DFT results

r2SCAN run on Pb₂HfNbO₆ (P4/mmm), P4/mmm-ordered, unlike-pair fraction 67% finished: density = 9.484 g/cm3, average nearest-neighbour interatomic distance = 2.201 Å
r²SCAN0 run on CuPt-ordered In2PAs (R3m) finished: calculated band gap = 1.69 eV
PBEsol run on Heusler Ru₂FeSn, (001) in-plane biaxial strain of +2.4% finished: average volume per atom = 14.9 Å3/atom [lab value: unstrained Ru2FeSn (Fm-3m): volume 14.91 Å³/atom (diffraction)]
PBE run on LiPtF6 (R-3) (remark: doubtful) finished: lattice parameter a = 5.177 Å [lab value: a = 4.975 Å (single crystal, 100 K, single-crystal X-ray diffraction)]